compound; space group; system; theory; remark; result; lab value
trigonal In2GaSbAs2; P3m1, No. 156; uniaxially strained by +1.6% along [0001]; PBEsol; -; "density of states within about 0.2 eV of the Fermi level 0.092 states/eV per atom; energy relative to the unstrained cell 1.946 meV/atom; uniaxial stress, positive in tension 1.348 GPa"; -
tetragonal PbPt2S2Te; P-4m2, No. 115; -; PET-OMAD-S (machine-learned potential); -; "shear modulus (Hill average) 10.67 GPa; Young's modulus (Hill average) 29.93 GPa; elastic constant C11 84.44 GPa; elastic constant C12 19.38 GPa; elastic constant C13 42.88 GPa; elastic constant C33 93.18 GPa"; -
CdCoBr4; -; two-dimensional (2D) nanosheet; r2SCAN; -; ionization energy 6.9 eV; -
orthorhombic InCuO; Cmme, No. 67; -; PBEsol; doubtful: it includes the strain energy of another functional's geometry; formation energy -0.4 eV per atom; -
Sc3In2N5; I4/mmm; -1% biaxial strain in the (001) plane; PET-OMat-S (machine-learned potential); -; volume 12 Å³ per atom; -
theta-Al2O3; C2/m, No. 12; -; LDA; -; "lattice constant a 11.71 Å; lattice constant b 2.900 Å; lattice constant c 5.600 Å; density 3.673 g/cm³; mean distance to the nearest neighbour 1.780 Å; β of the conventional cell 104.1 °"; a = 11.854, b = 2.904, c = 5.622 Å (neutron powder diffraction, on the paper's own axes), density = 3.69 g/cm³ (θ)
trigonal TaW3Mo2N6; P3m1, No. 156; +1.6% isotropic strain within the (0001) plane; LDA; -; density of states within about 0.4 eV of the Fermi level 0.521 states/eV per atom; -
orthorhombic Li2BiSbS4; Pmma, No. 51; -; PET-OMAD-S (machine-learned potential); -; volume 20 Å³ per atom; -